First-principles data

| formula | space group | system | method | remark | result | experiment |
|---|---|---|---|---|---|---|
| Co2Pt2SiGe | P3m1 | - | LDA (VWN) | - | density of states N(E) averaged over approximately EF ± 0.2 eV 0.725 states/eV per atom; spin polarisation near the Fermi level -32.42 %; largest local magnetic moment (spin contribution) 0.607 Bohr magnetons | - |
| Nb4As3P | C2 | under biaxial strain of +0.8% in the (010) plane | r²SCAN | - | average volume per atom 17.3 Å³ per atom | - |
| delta-AuSn | P63/mmc | - | PBE+rVV10L | - | average volume per atom 23.3 Å³ per atom | volume 22.35 Å³/atom (diffraction) |
| GeSi3C3Sn | Pm | - | r²SCAN | - | lattice parameter a 5.920 Å; lattice parameter b 3.369 Å; cell length c 11.24 Å; D_calc 4.614 g/cm³; mean nearest-neighbour distance 1.982 Å; conventional-cell β 90.02 degrees | - |
| 3R-molybdenum disulfide | R3m | +2.4% axial strain in the [11-20] direction | non-SCC DFTB+LJ (tight binding) | - | orientationally averaged effective hole mass (harmonic average) 0.609 m_e | unstrained MoS2 (2H, P63/mmc): hole mass 0.8 m_e (in the basal plane, 20 K, ARPES) |
| AgSnTeSe | R3m | - | PBE+D3(BJ) | doubtful: it includes the strain energy of another functional's geometry | formation energy from the elements -0.24 eV per atom | - |
| Sr2ZrTaO6 | P4/mmm | - | PET-OMat-S (machine-learned potential) | - | average volume per atom 14.0 Å³ per atom | - |
| Al3As2Sb | P3m1 | - | DFT-LDA | - | lowest zone-center optical phonon frequency (negative if imaginary) 51.58 cm-1 | - |
| Rb4Au7Sn2 | R-3m | -0.75% axial strain in the [0001] direction | r²SCAN | - | mean lateral strain ε_lat 0.285 % | - |
| MoC2 | I4/mmm | - | GGA-PBE | - | N(EF) 0.590 states/eV per atom; average Fermi velocity 5.385 10⁵ m/s | - |
| ZrWTe8 | P422 | under biaxial strain of +2% in the (110) plane | GGA-PBEsol | - | average volume per atom 29.8 Å³ per atom | - |
| Ba4Bi2PN | Amm2 | - | PET-MAD-S 1.6 (machine-learned potential) | - | formation energy from the elements -0.82 eV per atom | - |
| LaYTi2Se6 | Fm-3m | - | SevenNet-0 (machine-learned potential) | - | K0 48 GPa | - |
| 2H-copper aluminum oxide | P6_3/mmc | under biaxial strain of -3.6% in the (0001) plane | GGA-PBEsol | - | lowest zone-center optical phonon frequency (negative if imaginary) 75.26 cm-1 | - |
| bismuth | Im-3m | - | DFT-LDA | - | average volume per atom 29.3 Å³ per atom | Bi (R-3m): volume 35.39 Å³/atom (diffraction) |
| Mo3SnS8 | Pmm2 | - | rev-vdW-DF2 | - | density of states N(E) averaged over approximately EF ± 0.4 eV 0.222 states/eV per atom | - |
| In6PAs4Sb | R3 | - | HSE | - | calculated bandgap 0.30 eV | - |
| KBiSn2O6 | Amm2 | +2% axial strain in the [010] direction | GGA-PBE | - | largest K–ligand distance in the first coordination shell 3.587 Å; mean lateral strain ε_lat -0.499 % | - |
| NaLiNb2O6 | R32 | - | GGA-PBEsol | - | calculated minimum direct band gap 2.412 eV | - |
| GeSi5N8 | I-4 | under biaxial strain of +3% in the (100) plane | r²SCAN | - | calculated minimum direct band gap 4.101 eV | - |
| Ta3Mo2C5 | Immm | biaxially strained by +2% in the (100) plane, cell otherwise fixed | GGA-PBE | - | density of states N(E) averaged over approximately EF ± 0.2 eV 0.472 states/eV per atom; strain energy 20.34 meV atom⁻¹; mean biaxial stress (tension positive) 14.22 GPa | - |
| Ba3Zr2O7 | I4/mmm | +4.5% [110]/[001] shear strain | PET-OMAD-S (machine-learned potential) | - | strain energy 5.454 meV atom⁻¹; shear stress 2.429 GPa | - |
| MgCd2Zn3O6 | Cm | at a pressure of 15 GPa | HSE06@PBE | - | calculated minimum direct band gap 2.265 eV | - |
| HoCo6Ge6 | P6/mmm | - | GGA-PBE | - | lattice parameter a 5.093 Å; cell length c 7.838 Å | - |